DFT results

When rhombohedral lead hafnate in R3c, #161 is calculated with PBE, the volume per atom is 14.6 Å³ per atom. Experimentally, PbHfO3 (Pbam) has a volume of 14.10 Å³/atom (100 K, diffraction).
When monoclinic bismuth zinc titanate in Cm, #8 is calculated with HSE06+D3, the volume per atom is 13.3 Å³ per atom.
When triclinic VMgO3 in P-1, #2 is calculated with r2SCAN+rVV10, the volume per atom is 9.9 Å³ per atom. Experimentally, VMgO3 (Cmmm) has a volume of 13.88 Å³/atom (diffraction).
When TiBi in P4/nmm is calculated with PBE, the volume per atom is 25.5 Å³ per atom.
We ran r2SCAN+U on K2TiF5 in Pmmm and found that its volume per atom is 17.9 Å³ per atom.
When U3O6F in P21/m is calculated with r²SCAN, the volume per atom is 12.4 Å³ per atom.
We ran r2SCAN+rVV10 on rhombohedral KSiO4H3 in R3, #146 and found that its volume per atom is 11.4 Å³ per atom.
We ran r2SCAN+rVV10 on triclinic CsIO2F4 in P-1, #2 and found that its volume per atom is 17.3 Å³ per atom.
We ran r²SCAN on LaCoSi3 in I4mm and found that its volume per atom is 16.7 Å³ per atom.
We ran r²SCAN on monoclinic sodium zinc phosphate in C2, #5 and found that its volume per atom is 12.3 Å³ per atom. Measurements on NaZnPO4 (P21/c) find a volume of 12.75 Å³/atom (diffraction).
When PdTe2 in P-3m1 is calculated with vdW-DF-cx, the volume per atom is 24.1 Å³ per atom. In experiments on it, the volume is 23.90 Å³/atom (113 K, diffraction).
We ran r2SCAN+rVV10 on orthorhombic PdK2S2 in Immm, #71 and found that its volume per atom is 23.6 Å³ per atom.